Simulation summary

potassium sulfide K2S (Fm-3m, no. 225); LDA; volume 30.9 Å³/atom; vs experimental value: volume = 33.65 Å³/atom (diffraction)
Ta-Al compound TaAl (Pm-3m, no. 221); PBE; formation energy 0.08 eV/atom; vs experimental value: TaAl (phase not stated): formation enthalpy = -19.2 kcal/mol (298 K)
cubic Li3Sb; GW (G0W0@LDA); calculated band gap 1.32 eV; vs experimental value: band gap = 1.25 eV (β)
TiWGe2 (P4mm); PET-MAD-S 1.6 (machine-learned potential); volume 15.5 Å³/atom
W-Al compound W2Al3 (I4/mmm, no. 139), on the lattice of Ru2Al3; PBEsol; resistivity times mean free path, ρλ (along c) 10.57 10⁻¹⁶ Ω m²
Cr (Im-3m, no. 229), at 2 GPa; PBEsol; elastic constant C44 104.4 GPa; Poisson's ratio (Hill average) 0.303; longitudinal speed of sound in a polycrystal 7.755 km/s; transverse speed of sound in a polycrystal 4.120 km/s; elastic Debye temperature 615.5 K; vs experimental value: Cr (Im-3m) at ambient pressure: Poisson's ratio = 0.21 (isotropic), longitudinal speed of sound = 6608 m/s, or 6.608 km/s (293 K), transverse speed of sound = 4.005 km/s (polycrystal, 293 K), Debye temperature = 630 K (compiled low-temperature limit); Cr (cubic, Im-3m) at ambient pressure: C44 = 101 GPa (single crystal, 298 K, adiabatic)
Li4ICl3 (Pm-3m); rev-vdW-DF2 (remark: doubtful: it includes the strain energy of another functional's geometry); formation energy -1.80 eV/atom
antiperovskite BiCa3N; HSE03; calculated band gap 0.85 eV